Calculated properties

Q: What does DFT (PBE) give for MoReW6 (space group Pmmm) (periodic 2/2 multilayer)?
A: The E_form is 0.10 eV/atom.

Task: estimate the PET-OMat-S (machine-learned potential) result for Ta4Nb2C3N3 (space group P-62m) (1 + 1 superlattice).
Answer: volume per atom 11.3 Å3/atom

Task: estimate the DFT (LDA) result for a 2D sheet of SnSTe (2L, parallel, top-layer Te over bottom-layer S) (remark: doubtful).
Answer: work function Φ 5.71 eV

Q: What does DFT (r2SCAN) give for TiNb2CN2 (space group Pm)?
A: The E_form is -1.02 eV/atom.

Task: estimate the DFT (PBEsol) result for Mn2SbAs (space group P-6m2) (periodic 3/3 multilayer).
Answer: density of states within about 0.4 eV of the Fermi energy 0.802 states/eV per atom, electron spin polarization in an energy window around EF -30.62 % and largest local spin magnetic moment μ_spin 2.709 μ_B

Task: estimate the DFT (LDA) result for a sheet of InGaSe2.
Answer: E_form -0.47 eV/atom

Task: estimate the DFT (r2SCAN) result for antiperovskite GaMn3C.
Answer: density of states within about 0.4 eV of the Fermi energy 0.797 states/eV per atom, electron spin polarization in an energy window around EF -33.45 % and largest local spin magnetic moment μ_spin 2.276 μ_B
Experiment gives it an ordered moment of 1.54 μB (powder, for Mn, 150 K, neutron diffraction).

Task: estimate the PET-OMAD-S (machine-learned potential) result for AlGaScBP4 (space group Pm) (periodic 1/1 multilayer).
Answer: VRH shear modulus G 32.66 GPa, modulus of elasticity (Hill average) 85.87 GPa, max. Γ phonon freq. (computed cell) 671.5 cm⁻¹, Poisson's ratio from the Hill-averaged bulk and shear moduli 0.315, isotropic aggregate VP 6.223 km s⁻¹ and transverse wave speed cT in a polycrystalline solid 3.237 km s⁻¹

Task: estimate the HSE06@PBE result for RbCsO2 (space group Pmmn) (periodic 3/3 multilayer).
Answer: theoretical Eg 3.49 eV

Task: estimate the rev-vdW-DF2 result for a 2D sheet of molybdenum ditelluride (2L, parallel orientation, Te eclipsing Te).
Answer: E_vac − E_CBM 4.02 eV

Task: estimate the BLYP result for Sn2KCsI6 (space group P4/mmm) (periodic 1/1 multilayer).
Answer: E_form -0.96 eV/atom

Q: What does DFT (PBE) give for CaF2-type cobalt disilicide?
A: The density of states within about 0.4 eV of the Fermi energy is 0.363 states/eV per atom.

Task: estimate the rSCAN result for MoTiSi2 (space group P-6m2).
Answer: density of states within about 0.4 eV of the Fermi energy 0.536 states/eV per atom

Q: What does DFT (r2SCAN) give for Sn2SiGe (space group P2/c) (periodic 2/2 multilayer)?
A: The E_form is 0.19 eV/atom.

Q: What does DFT (PBEsol) give for Ni2Pd2CoMnFe2 (space group Pmmm) (periodic 1/1 multilayer)?
A: The E_form is 0.02 eV/atom.

Q: What does SevenNet-0 (machine-learned potential) give for zinc-blende aluminum arsenide (space group F-43m)?
A: The E_form is -0.50 eV/atom.
As measured, it has a formation enthalpy of -27 kcal/mol, or -0.585 eV/atom.

Task: estimate the RPBE result for TiHfCN (space group P3m1) (periodic 3/3 multilayer).
Answer: density of states within about 0.4 eV of the Fermi energy 0.284 states/eV per atom

Q: What does DFT (LDA) give for Pb2Sn2SSe3 (space group Pm) (periodic 2/2 multilayer)?
A: The conduction-band effective mass is 0.22 m_0.

Q: What does DFT (LDA) give for a 2D sheet of tin disulfide (2L, parallel, top-layer S over bottom-layer Sn)?
A: The E_vac − E_CBM is 5.72 eV.

Q: What does DFT (PBEsol) give for Sn2KCsP2 (space group P3m1) (periodic 2/2 multilayer)?
A: The conduction-band effective mass is 0.14 m_0.

Q: What does DFT (PBE) give for YLuO3 (space group P3m1) (3 + 3 superlattice)?
A: The directionally averaged hole effective mass (harmonic mean) is 0.876 m_0.

Q: What does PBE+D3(BJ) give for a 2D sheet of BiSbSTe2?
A: The length of lattice vector a is 4.174 angstrom, the mean nearest-neighbour (NN) spacing is 2.962 angstrom and the vertical height h between the lowest and highest atoms is 6.964 angstrom.

Q: What does vdW-DF-cx give for a 2D sheet of titanium disulfide (2L, θ = 0°, S aligned over a deeper S atom)?
A: The binding energy per unit area between the two layers is 0.423 J m⁻².

Q: What does DFT (PBE) give for ZnGeAsP (space group I2_12_12_1) (periodic 1/1 multilayer)?
A: The conduction-band effective mass is 0.04 m_0.